Computed values

wurtzite MgSe in #186, +2% biaxial strain in the (0001) plane, other dimensions held by r²SCAN+D3(BJ)-ATM -> minimum optical phonon frequency ω$_{min}$ at the Γ point (imaginary modes negative) 63.45 1/cm, ⟨ε$_{∞}$⟩ 4.233, zero-frequency electronic refractive index (directional average) 2.058, Δn (n$_{e}$ − n$_{o}$) 0.023 [experiment: unstrained MgSe (phase not stated): refractive index = 2.44 (at 589 nm); unstrained MgSe (rock-salt, Fm-3m): electronic permittivity = 5.95]
In2Al4P3As3 in P3m1 by LDA -> atomic volume 22.8 A^3/atom
trigonal Al1 Cu1 Se2 in #156 by HSEsol -> atomic volume 21.5 A^3/atom [experiment: Al1 Cu1 Se2 (I-42d): volume = 21.54 Å³/atom (diffraction)]
cubic Al1 Co1 Zn1 Zr1 in #216 by rev-vdW-DF2 -> formation energy from the elements -0.41 eV/atom
orthorhombic Ni1 Si1 Zn1 in #74 by r2SCAN -> computed band-gap energy 0.00 eV
monoclinic ordered Sr$_{0.5}$Ca$_{0.5}$O$_{2}$ in #13 by MS2 (remark: doubtful: it includes the strain energy of another functional's geometry) -> excess enthalpy over a mechanical mixture of C2/c SrO$_{2}$ and C2/c CaO$_{2}$ 15.21 meV per atom
cubic Mg1 Mn4 Sn1 in #216 by HISS+SOC -> atomic volume 13.4 A^3/atom
monoclinic Ag1 Au1 S1 in #11 by r²SCAN+D3(BJ) -> formation energy from the elements -0.09 eV/atom
orthorhombic Al1 Ga4 In2 P7 in #44 by r2SCAN -> static k value 11.6
BaO in P63/m by r2SCAN -> bulk elastic modulus 37 GPa [experiment: BaO (Fm-3m): bulk modulus = 70.7 GPa (298 K, adiabatic)]
argyrodite Li$_{6}$PO$_{5}$Br by HSE06 -> computed band-gap energy 6.97 eV
monoclinic Al1 As2 In2 Sb1 in #8 by r2SCAN -> cell parameter a 14.32 Å, b-axis lattice constant 4.312 Å, unit cell dimension c 6.103 Å, D$_{calc}$ 5.132 g cm⁻³, mean nearest-neighbour (NN) spacing 2.565 Å, lattice angle β of the conventional cell 114.9 degrees